First-principles data

At the PET-OMAD-S (machine-learned potential) level, Hf3Zr2C5 [R-3m] shows a formation energy of -0.98 eV per atom.
At the GGA-PBEsol level, a rock-salt YN(001) slab [Fm-3m] (12.1 Å film) shows a surface energy of 1.12 J/m².
According to LAK, InGaAlN3 [Cm] has a hole mass (harmonic mean over directions) of 0.632 m_e.
At the GGA-PBE level, the (100) surface of TiIrO4 [I-4m2] (3.9 Å film) shows a density of states within about 0.2 eV of the Fermi level of 0.499 states/eV per atom.
According to GGA-PBEsol, chalcopyrite CdSiAs2 has a volume of 23.7 Å³ per atom.
At the PBE+D3(BJ) level, Y2GeI2 [R-3m] shows a lattice constant a of 4.190 Å and a lattice constant c of 31.30 Å. In the lab, it shows a = 4.213, c = 31.48 Å (3-layer polytype).
At the GGA-PBEsol level, Li4SO3 [P3m1] shows a volume of 9.9 Å³ per atom.
According to DFT-LDA, an AuSn2(111) slab [Fm-3m] (15.4 Å film) has a work function of 4.32 eV.
According to PBE+D3(BJ), a 2D slab of CdCl2 [P-4m2] (2 layers) has a cleavage energy of 0.19 J/m².
At the GGA-PBEsol level, a CoNi2Si6(100) slab [I4/mmm] (5.7 Å film) shows a mean distance to the nearest neighbour of 2.297 Å, a distance between the film's outermost nuclei of 3.898 Å and a shortest distance between two atoms of 2.262 Å.
At the TPSS level, the point defect Pb_Bi (site 2 of 2) in Bi2FeAlO6 [R3] (1 in 6) (remark: doubtful: it includes the strain energy of another functional's geometry) shows a substitution energy of 0.93 eV.
According to GGA-PBE, a Cu2Sb-type MnAlGe(001) slab [P4/nmm] (17.5 Å film) (remark: doubtful: it includes the strain energy of another functional's geometry) has a surface energy of 1.20 J/m².
According to GGA-PBE, a neutral N vacancy (site 4 of 4) in Ti5Nb2N7 [C2/m] (42-atom cell) has a mean outward shift of the defect site's first shell of neighbours of 0.073 Å and a largest shift of a host atom of 0.096 Å.
At the PBE+D3(BJ) level, a sheet of Sb4S3Se3 [P2/m] (3 layers) shows a cleavage energy of 0.32 J/m².
At the GGA-PBEsol level, the neutral point defect Mg_Pb in MgPbO2 [P4/nmm] (32-atom cell, from the pure elements) shows a formation energy of -2.15 eV.
According to MACE-MPA-0 (machine-learned potential), Cd2ZnO3 [C2/m] has an elastic Debye temperature of 364.1 K.